Crystal & Space group & Case & Method & Remark & Result & observed \\
\hline
Ba3MgIr2O9 & P63/mmc & - & r2SCAN & - & heat of formation -2.1 eV atom⁻¹ & - \\
BaCuSe$_2$ & P2$_1$/c, monoclinic & - & HSEsol & - & volume per atom 24 Å3/atom & - \\
Sc2GeO5 & C2/c & - & r2SCAN & - & volume per atom 13 Å3/atom & volume = 12.69 Å³/atom (diffraction) \\
Ni$_2$CrO$_2$(BO$_3$) ludwigite & - & (101) face & r2SCAN+U & may be polar & surface energy 1.6 J/m² & - \\
Sc$_2$GeN & P6$_3$/mmc, hexagonal & - & PBEsol & - & B$_0$ 131 GPa & - \\
MnRhGe & Pnma & - & r2SCAN & - & volume per atom 15 Å3/atom & MnRhGe (Ima2): volume = 14.71 Å³/atom (diffraction) \\
KCr3S5 & C2/m & element: Cr & r2SCAN+U+V (U and V by linear response) & - & maximum local magnetic moment (r2SCAN+U+V) 3.07 μ_B & - \\
VAu$_4$ & I4/m, tetragonal & (121) face & r2SCAN & - & work function φ 4.8 eV & - \\
FePt$_2$Cu & I4/mmm, tetragonal & (110) face & r2SCAN & - & work function φ 4.6 eV & - \\
ZnSiSbP & I2$_1$2$_1$2$_1$, orthorhombic & Va$_{Si}^{0}$ & r2SCAN & unsure & change in total cell magnetization due to one vacancy 0.00 μ_B & - \\
L12 lanthanum tristannide & Pm$\bar{3}$m, cubic & (111) face & r2SCAN & - & surface energy 0.5 J/m² & - \\
La$_2$Mo$_2$O$_9$ (LAMOX) & P1, triclinic & - & HSE06 & - & computed bandgap energy 4.2 eV & - \\
ordered Sr$_{0.5}$Ca$_{0.5}$TiO$_3$ & Pmc2$_1$, orthorhombic & - & HSE06 & - & computed direct gap E$_g$^dir 3.93 eV; computed band-gap energy (incl. SOC) 3.88 eV & - \\
CsCl-type nickel monoaluminide & - & (110) face & r2SCAN & on (110), next to Ni & H$_2$ dissociation TS energy (r2SCAN) 0.21 eV & - \\
CeNiSb$_2$ & P4/nmm, tetragonal & - & r2SCAN+rVV10 & - & maximum local moment m$_{max}$ 0.89 μ_B; magnetisation μ$_{0M}$ 0.00 T; abs(P(E$_F$)) 0.00 %; min(E$_{non}$-FM) − E$_{FM}$ -9 meV per magnetic atom & - \\
Zn$_4$CrSn$_3$P$_{16}$O$_{48}$ & P1, triclinic & - & r2SCAN & - & B$_0$ 33 GPa & - \\
BaPtAs$_2$ & Cmcm, orthorhombic & - & r2SCAN & - & volume per atom 27 Å3/atom & - \\
BaPt$_2$S$_3$ & P4$_1$2$_1$2, tetragonal & (101) face & r2SCAN & may be polar & surface energy 0.8 J/m² & - \\
Rb$_4$LaSb$_3$O$_8$ & P3m1, trigonal & nonmagnetic calculation & r2SCAN & - & volume per atom 21 Å3/atom & - \\
K$_2$CdO$_2$ & Pbcn, orthorhombic & - & r2SCANh & - & net magnetization 0.0 Bohr magnetons per atom & - \\
Na3NiF6 & P21/c & - & r2SCAN+rVV10 & - & net magnetization 0.0 Bohr magnetons per atom & - \\
Sr3ZnSe4 & P-43m & - & r2SCAN+rVV10 & - & volume per atom 36 Å3/atom & - \\
Pd$_5$B & P2$_1$/c, monoclinic & - & RPBE & - & adsorption energy of atomic hydrogen at the GGA-RPBE level -0.27 eV; *OH adsorption energy ΔE from RPBE -0.14 eV; difference in adsorption energy (H minus OH) calculated with the RPBE functional -0.12 eV & - \\
rock-salt neodymium antimonide & - & (100) face & RPBE & - & adsorption energy of atomic hydrogen at the GGA-RPBE level 0.79 eV & - \\